{"formula": "KCuH2", "sg": "C2/c", "case": "temperature: 600, bands: hse06, doping: 21", "xc": "Boltzmann transport with scattering in proportion to the density of states (r2SCAN's bands fitted to HSE06's, with spin-orbit coupling)", "thermopower at 600 K for electron doping of 10²¹ cm⁻³ in the DOS scattering model [uV/K]": -23, "thermopower at 600 K for hole doping of 10²¹ cm⁻³ in the DOS scattering model [uV/K]": 126}
{"formula": "SrCd2In", "sg": "I4/mcm", "xc": "DFT-r2SCAN", "crystal density [g/cm^3]": 6.30, "energy above the lowest-energy combination of other phases [meV/atom]": 172, "energy of cohesion [eV atom⁻¹]": 1.83, "N(E_F) [per eV per atom]": 0.61}
{"formula": "KCu2S2", "sg": "Pnnm", "case": "wavelength: 633, thickness: 10", "xc": "DFT-r2SCAN", "CIELAB red–green component": 33, "b*": 42, "chroma √(a*² + b*²)": 53, "total solar absorptance of a smooth, flat surface [%]": 63, "visible light transmission (VLT) at 10 nm film thickness [%]": 94, "hyperbolic bandwidth [eV]": 1.93}
{"formula": "tungsten aluminium boride MAB phase", "xc": "phonons alone in r2SCAN, at 300 K", "r2SCAN electron mean free path at 300 K [nm]": 12.8}
{"formula": "magnesium imide", "sg": "P4/nmm", "xc": "DFT-r2SCAN", "hole effective mass in the heaviest direction [mₑ]": 2.62, "valence-band DOS effective mass [mₑ]": 4.22, "vertical energy spacing from the valence band edge to the next band below [eV]": 0.00, "smallest separation ΔE_min to the next band for near-edge hole states [eV]": 0.00}
{"formula": "Ba₂PCl", "sg": "R3̄m", "xc": "r2SCAN+rVV10", "crystal density [g/cm^3]": 4.07, "energy above the lowest-energy combination of other phases [meV/atom]": -36, "energy of cohesion [eV atom⁻¹]": 4.32, "experiment": "density 4.01 g/cm³ (anti-α-NaFeO2 type)"}
{"formula": "SrMgNiH₄", "sg": "P2₁3", "xc": "r2SCAN+rVV10", "net spin moment [μB per atom]": 0.00}
{"formula": "GeOsS", "sg": "Pmn2₁", "xc": "DFT-r2SCAN", "crystal density [g/cm^3]": 10.16, "energy above the lowest-energy combination of other phases [meV/atom]": -34, "energy of cohesion [eV atom⁻¹]": 5.30}
{"formula": "NaAu₅Ga₃", "sg": "C2", "xc": "DFT-r2SCAN", "crystal density [g/cm^3]": 10.47, "energy of cohesion [eV atom⁻¹]": 3.17, "N(E_F) [per eV per atom]": 0.216}
{"formula": "ZrPtP", "sg": "P-6m2", "xc": "DFT-r2SCAN", "hyperbolic bandwidth [eV]": 0.00, "chroma √(a*² + b*²)": 1, "L*": 74, "CIELAB red–green component": 1, "b*": 1, "lowest plasma energy ħω_p over all polarisations [eV]": 3.97}
{"formula": "Mg₂Zr₂Se₂S₃", "sg": "P3̄m1", "xc": "DFT-r2SCAN", "hyperbolic bandwidth [eV]": 0.70, "chroma √(a*² + b*²)": 13, "L*": 58, "CIELAB red–green component": -13, "b*": -2, "lowest plasma energy ħω_p over all polarisations [eV]": 1.02}
{"formula": "YAlSi", "sg": "Cmcm", "xc": "DFT-PBEsol", "volume [Å^3/atom]": 19.1, "experiment": "volume 19.57 Å³/atom (diffraction)"}
{"formula": "CrB-type yttrium monosilicide", "xc": "DFT-PBEsol", "ω_log [meV]": 22.4, "λ × mean-squared phonon energy [meV²]": 168}
{"formula": "AlSeBr", "sg": "P2₁/c", "xc": "DFT-HSE06", "calculated energy gap [eV]": 4.58}
{"formula": "TiNbSbO₆", "sg": "Cc", "xc": "r2SCAN with independent particles and HSE06's gap", "electronic contribution to the relative permittivity at the independent-particle level": 5.45, "V_d": 17.4, "spread of the absorption onset energy E_onset between polarisations [eV]": 0.24, "linear absorption coefficient at a wavelength of 589 nm [per μm]": 0.00}
{"formula": "(1 0 3)-oriented PrRh₂Si₂ surface", "sg": "I4/mmm", "xc": "DFT-r2SCAN", "surface energy per unit area [J m-2]": 1.54}